SnGe5 (Cmc21) by r²SCAN -> lattice constant a 12.31 Å, lattice parameter b 7.105 Å, c-axis length 6.766 Å, D_calc 5.410 g cm⁻³, average distance from each atom to its closest neighbor 2.488 Å, d_min (non-H atoms only) 2.456 Å
hexagonal TiCoSi (P-62m) by GGA-PBEsol -> lattice constant a 5.956 Å, c-axis length 3.681 Å
NpH2 (Fm-3m) by GGA-PBEsol (remark: not the ground state) -> lattice constant a 5.145 Å, D_calc 11.66 g cm⁻³, average distance from each atom to its closest neighbor 2.228 Å, average distance between Np and its 8 nearest neighbours 2.228 Å; vs expt.: a = 5.343 Å, density 10.41 g/cm³ (fluorite)
gadolinium chromate(V) (GdCrO4), (110) surface slab, approximately 10 Å thick by GGA-PBEsol -> lattice constant a 5.953 Å, lattice parameter b 5.953 Å, average distance from each atom to its closest neighbor 1.788 Å, thickness between the outermost atoms 9.537 Å
hexagonal YCo3Cu2 (P6/mmm), iridium incorporated on the cobalt sublattice, on 1 of 18 sublattice sites by r²SCAN -> lattice constant a 4.869 Å, c-axis length 4.135 Å, average distance from the impurity site to the 8 nearest atoms 2.536 Å, atomic volume change ΔΩ/Ω_0 1.050 %
cubic YGa3 (Pm-3m) by r²SCAN -> lattice constant a 4.245 Å
tetragonal Ti2NbCN2 (I4mm) by r²SCAN -> lattice constant a 3.057 Å, c-axis length 13.04 Å, D_calc 6.234 g cm⁻³, average distance from each atom to its closest neighbor 2.111 Å, minimum nearest-neighbour distance 2.045 Å
Ru2Cu7Al3 (P3m1) by r²SCAN -> lattice constant a 4.107 Å, c-axis length 10.25 Å